DFT results

InN (space group P4_2/mnm); B3PW91; theoretical band gap 1.1 eV; vs observed: InN (P63mc): band gap = 0.7 eV (300 K, direct)
Cr3Fe (space group Pm-3n); PBEsol (remark: doubtful); formation energy 0.0 eV per atom
Ni5CuIn4 (space group P4/mmm); MACE-MPA-0 (machine-learned potential); lowest optical phonon at the zone centre (negative if imaginary) 54.84 cm⁻¹
Rb4CdCo3F12 (space group P1); PBE+U; magnetic moment 0.5 μB per atom
C7H7BrN2S (space group P-1), at 2 GPa; r²SCAN+D3(BJ) (remark: doubtful: the cell isn't fully relaxed); theoretical smallest direct gap 3.428 eV
Mn3CdO4 (space group Pmmm); r2SCAN (remark: not the ground state); density of states within about 0.2 eV of the Fermi level 0.135 states/eV per atom; spin polarisation near the Fermi level 99.99 %; largest spin moment on one atom 4.559 μB
In4AsSb3 (space group I-42m); HSE06; theoretical band gap 0.3 eV
O3-NaCoO2 (space group R-3m), +1% uniaxial strain along [1-100]; GLLB-SC (remark: doubtful); electron effective mass 1.43 electron masses
MgZnO2 (space group I-42d), +1.5% biaxial strain in the (001) plane, other dimensions held; evGW@r²SCAN; theoretical smallest direct gap 4.907 eV; vs observed: MgZnO2 (alloy, P63mc): band gap = 4.5 eV (film)
InGa2TeSe2 (space group P3m1), at 1.5 GPa; M06-HF; theoretical smallest direct gap 5.438 eV
CaLaPTe (space group R3m); r2SCAN; formation energy -1.8 eV per atom
Hf2O3 (space group C2/m), +1.5% uniaxial strain along [010], other dimensions held; PET-OMAD-S (machine-learned potential); energy relative to the unstrained cell 2.512 meV/atom; uniaxial stress, positive in tension 4.207 GPa
CaSnBr4 (space group C2/m); r²SCAN+rVV10; formation energy -1.7 eV per atom
ordered HfZrCSe0.5S0.5 (space group P-6m2), P-6m2 order with 37% unlike pairs; r2SCAN; density 8.936 g/cm³; mean distance to the nearest neighbour 2.410 Å; lattice constant a 3.428 Å; lattice constant c 24.63 Å
Ca2Ir2Al (space group Immm); SCAN+rVV10; density of states within about 0.2 eV of the Fermi level 0.440 states/eV per atom
SrCaNi2O4 (space group I4/mmm); PBEsol; density of states within about 0.2 eV of the Fermi level 0.675 states/eV per atom; spin polarisation near the Fermi level -51.79 %; largest spin moment on one atom 0.309 μB